Formula, Symmetry, Case, Functional, Remark, Result, observed
diamond-cubic germanium, #227, at a pressure of 1.5 GPa, PBE, -, Voigt-Reuss-Hill Poisson ratio ν_VRH 0.214; longitudinal acoustic velocity (polycrystalline average) 4.946 km s⁻¹; v_t (polycrystal) 2.985 km s⁻¹; Debye characteristic temperature from elastic data 342.6 K, "Ge (Fd-3m) at ambient pressure: longitudinal speed of sound 5400 m/s (low frequency), transverse speed of sound 3.1 km/s (293 K); Ge (cubic, Fd-3m) at ambient pressure: Poisson's ratio 0.278; Ge (diamond, Fd-3m) at ambient pressure: Debye temperature 360 K (mean value)"
RbMnTa2O7, #26, -, PBE+U, -, atomic volume 14.0 Å^3/atom, -
TiSi2O6, #21, -, RPBE, -, formation energy from the elements -2.64 eV/atom, -
GeBiSbSe4, #119, at a pressure of 4 GPa, PBEsol, -, volume change -5.957 %, -
GeSn2N4, #122, at a pressure of 8 GPa, r2SCAN+rVV10, -, computed min. direct gap 1.825 eV, -
rutile HfO2, P42/mnm, -, PBEsol, -, atomic volume 12.3 Å^3/atom, HfO2 (P21/c): volume 11.53 Å³/atom (diffraction)
Fe8Co5Pd3, #35, -, PBE, -, atomic volume 12.5 Å^3/atom, -
monoclinic cesium hydrogen sulfate, -, -, PBEsol, -, lattice parameter a 8.184 Å; b 5.793 Å; lattice parameter c 11.05 Å; crystallographic density D_x 3.359 g/cm3; mean nearest-neighbour (NN) spacing 1.573 Å; conventional unit cell angle β 119.8 degrees, "a = 8.214, b = 5.809, c = 10.984 Å (296 K, X-ray diffraction, on the paper's own axes), density 3.352 g/cm³ (289 K)"
Sr2SnTiO6, #123, -, PBE, -, formation energy from the elements -2.64 eV/atom, -
GeSc2Te4, I-4m2, -, PBE, -, formation energy from the elements -0.81 eV/atom, -
NiFe3O6, #146, -, PBEsol, doubtful, computed bandgap energy 0.00 eV, -
VAsO5, P-1, +3% biaxial strain in the (001) plane, GLLB-SC, doubtful, m_h* (harmonic average over directions) 8.414 m₀, -